Simulation summary

PBE0@PBE predicts that MgPb₂SSe₂ in Immm has a calculated E_g^dir of 2.098 eV. PBE0 predicts that cubic InP in F4̄3m has a calculated band gap E_g of 1.8 eV. Measurements on it find a band gap of 1.41 eV. CHGNet 0.3.0 (machine-learned potential) gives Zr₃HfS₈ in P1 (uniaxial [100] strain of -2.4%, laterally clamped) a strain energy of 2.847 meV/atom and an applied uniaxial stress (σ > 0 for tension) of -1.793 GPa. DFT (LDA) gives hexagonal-diamond Ge in P6₃/mmc (-2.4% (0001) biaxial strain) (remark: without LO-TO splitting) an ω_max(Γ) of 307 cm^-1. In experiments on unstrained Ge (4-layer polytype, P63/mmc), the highest zone-centre phonon is 299 cm⁻¹ (powder, Raman). DFT-PBEsol predicts that MoRb₂PAs in Immm has a volume of 28 Å³/atom. DFT (LDA) predicts that MgZnTe2 in P3m1 (+2.4% biaxial strain in the (0001) plane) has a harmonic average of the effective mass of holes over crystal directions of 0.309 m₀, a strain energy of 8.563 meV/atom and a mean in-plane stress σ_∥ (positive = tensile) of 1.825 GPa. DFT-PBE gives wurtzite BP in P6₃mc (biaxially strained by +1% in the (0001) plane, cell otherwise fixed) (remark: without LO-TO splitting) an ω_max(Γ) of 780 cm^-1. In experiments on unstrained BP (zinc blende, F-43m), the highest zone-centre phonon is 794 cm⁻¹ (300 K, Raman scattering). MACE-MPA-0 (machine-learned potential) gives InScSe₃ in Cm (remark: without LO-TO splitting) an ω_max(Γ) of 255 cm^-1. PBE+U gives Tl2MnAlO4 in Imma a lattice parameter a of 6.332 angstrom, a b lattice parameter of 7.172 angstrom and a cell length c of 9.442 angstrom. DFT (LDA) gives SnCuF₆ in R3̄ a DOS near E_F (about ±0.2 eV) of 0.528 states/eV per atom, an electron spin polarization in an energy window around E_F of -100 % and a maximum local spin moment of 0.757 μ_B. MACE-MPA-0 (machine-learned potential) predicts that Ge₃N₄ in I4̄3d (remark: without LO-TO splitting) has an ω_max(Γ) of 783 cm^-1. In the lab, Ge3N4 (Fd-3m) shows a highest zone-centre phonon of 856 cm⁻¹ (powder, Raman spectroscopy). DFT-PBEsol predicts that a nanosheet of BiSnSbTe₄ (biaxial strain ε_∥ = +1%) has a calculated E_g^dir of 0.850 eV. HSE06@PBE gives KCsAs₂F₁₂ in P1̄ a calculated band gap E_g of 7.8 eV. hybrid DFT (HSE06) predicts that SnCdO₃ in R32 (+1.5% (0001) biaxial strain) has a calculated band gap E_g of 2.0 eV. When unstrained SnCdO3 (Pnma) is measured, the optical gap is 3.0 eV (at an unstated temperature). DFT-PBEsol predicts that BaSi₂ in P6/mmm (uniaxially strained by +1% along [11̄00]) has a volume of 24 Å³/atom. In the lab, unstrained BaSi2 (P6/mmm) shows a volume of 26.87 Å³/atom (diffraction). DFT-PBE gives AlGa₃Se₆ in Cm an electron effective mass of 0.18 m₀. DFT-PBE gives epsilon-FeSi (uniaxial [001] strain of -3%, laterally clamped) a strain energy of 13.33 meV/atom and an applied uniaxial stress (σ > 0 for tension) of -13.36 GPa. PBE+D3(BJ) predicts that Ga₄TeSe₂S in P3m1 (P3m1-type order, 12% pairs of dissimilar atoms) has a calculated band gap E_g of 0.4 eV. DFT-PBEsol predicts that BeMgO₂ in P3m1 has a formation enthalpy of -2.6 eV atom⁻¹. DFT-PBEsol gives Mg2Cd2O3S in P4/mmm a lattice parameter a of 3.390 angstrom, a cell length c of 9.376 angstrom, a density of 5.447 g/cm³ and a mean nearest-neighbor separation of 2.217 angstrom. DFT-PBE gives PtLaSi in I4₁md a density of 8.971 g/cm³, a mean nearest-neighbor separation of 2.701 angstrom, a lattice parameter a of 4.279 angstrom, a cell length c of 14.64 angstrom and an average nearest-neighbor distance at the 3-coordinate Pt site of 2.455 angstrom. Experimentally, it has a = 4.247, c = 14.521 Å (powder XRD). DFT (LDA) gives 6H-GeC in P63mc (started as P63mc) a volume of 12 Å³/atom. hybrid DFT (HSE06) predicts that a nanosheet of TiCl₃ has a maximum local spin moment of 0.921 μ_B. PBE+D3(BJ) predicts that PbAl2SnO6 in P-3m1 has a volume of 12 Å³/atom. DFT-PBEsol predicts that GaIn₃As₄ in R3m (remark: without LO-TO splitting) has an ω_max(Γ) of 247 cm^-1. r²SCAN+rVV10 predicts that Ga3B3N5P in P3m1 has a volume of 10 Å³/atom. MEAM (force field) gives Mn₃Fe₁₃ in P4/mmm (+0.75% (001) biaxial strain) a strain energy of 0.882 meV/atom and a mean in-plane stress σ_∥ (positive = tensile) of 1.592 GPa. SevenNet-l3i5 (machine-learned potential) predicts that Pd in Im3̄m has a ΔE relative to I4/mmm of 5.32 meV/atom. DFT-PBE predicts that GaInBSb₃ in Cm has an average distance from the Sb site to its first coordination shell of 2.592 angstrom. GW (G0W0 from PBE) predicts that h-BN in P6₃/mmc (external pressure of 0.5 GPa) has a calculated E_g^dir of 4.873 eV. Experiment gives BN (hexagonal (layered), P63/mmc) a smallest direct gap of 6.42 eV (film, 300 K, photocurrent excitation spectroscopy). MACE-MPA-0 (machine-learned potential) gives Ni3Au3Sn2 in P-6m2 a C11 of 100.9 GPa, a C12 of 101.7 GPa, a C13 of 110.2 GPa, a C33 of 173.1 GPa and a C44 of 38.72 GPa. DFT-PBE predicts that Mg2AlTaO6 in P4/mmm has a density of 5.125 g/cm³, a mean nearest-neighbor separation of 1.997 angstrom, a lattice parameter a of 3.847 angstrom, a cell length c of 7.718 angstrom and an average nearest-neighbor distance at the 12-coordinate Mg site of 2.708 angstrom.